Simulation summary

crystal & symmetry & system & lab value & method & calculated bandgap energy [eV] \\
\hline
α-cristobalite SiO$_2$ & #92 & +2% equibiaxial strain in (100), other strain components zero & unstrained SiO2 (phase not stated): band gap = 9.0 eV (indirect) & r2SCANh & 7.04 \\
beta-Cu$_2$HgI$_4$ & - & -1.5% uniaxial deformation along [001] & Cu2HgI4 (I-42m): band gap = 1.96 eV (film, optical measurement) & HSE06 & 1.95 \\